formula, space group, system, functional, remark, result, measured
cubic KTaO3, -, -, "r2SCAN, without spin-orbit coupling, averaged at 300 K, over all directions", -, ⟨mh*⟩ 2.02 m_0, -
stibioclaudetite (SbAsO3), P21/c, -, r2SCAN meta-GGA, -, electronic dielectric permittivity εel (r2SCAN meta-GGA) 4.22, -
Mg2NiGa, P63/mmc, -, r2SCAN meta-GGA, -, formation energy from the elements -0.26 eV atom⁻¹, -
D019 Ti3Ga, "P6_3/mmc, no. 194", (10-10) slab, r2SCAN meta-GGA, -, work function Φ 4.11 eV, -
hexagonal antiperovskite Ba3SbN, "P6_3/mmc, no. 194", -, r2SCAN+rVV10, -, formation energy from the elements -1.13 eV atom⁻¹, -
LiSbO3, Pnna, -, r2SCAN meta-GGA, -, compression modulus 116 GPa, -
AcP, "Fm-3m, no. 225", "temperature: 600, bands: hse06, carriers: electrons, doping: 19", phonons at Γ and the response to a field (r2SCAN+rVV10), -, static relative permittivity supplied to AMSET 45.5; effective polar-mode energy Epo 32 meV, -
Cu3As, Pmmn, -, r2SCAN meta-GGA, -, modulus of elasticity in tension 89 GPa, -
Pd3Zn2, "Cmmm, no. 65", -, r2SCAN meta-GGA, -, compression modulus 162 GPa, -
NaLaAl3Si5, "P3m1, no. 156", -, r2SCAN meta-GGA, -, net magnetic moment μ 0.00 μB per atom, -
PrMo2Si2C, "P4/mmm, no. 123", -, r2SCAN meta-GGA, -, mean atomic volume 16.2 A^3/atom, "volume = 16.01 Å³/atom (295 K, diffraction)"
W2Si3As3SeS3, "P-6, no. 174", -, r2SCAN+rVV10, -, G 21 GPa; modulus of elasticity in tension 54 GPa, -
Sc3P2S, Immm, (130) surface, r2SCAN meta-GGA, -, γ_surf 0.78 J m-2, -
TaPo2Te3, "Cmcm, no. 63", -, vdW-DF-cx, with spin-orbit coupling, E_hull (compound itself excluded from the hull) 88 meV per atom, -
Cs2NaNiPd2RhTe6, "C2/m, no. 12", "temperature: 300, bands: hse06, carriers: holes, doping: 19", strained cells' stresses (r2SCAN+rVV10), -, P-wave modulus (AMSET input) 57 GPa, -
NiAs-type MnO, P63/mmc, -, r2SCAN+U, -, maximum on-site magnetic moment 4.23 μB; μ0M 0.00 T; energy by which FM order is favored over the best competing order -130 meV per magnetic atom, "MnO (rock-salt, Fm-3m): ordered moment = 4.7 μB (for Mn)"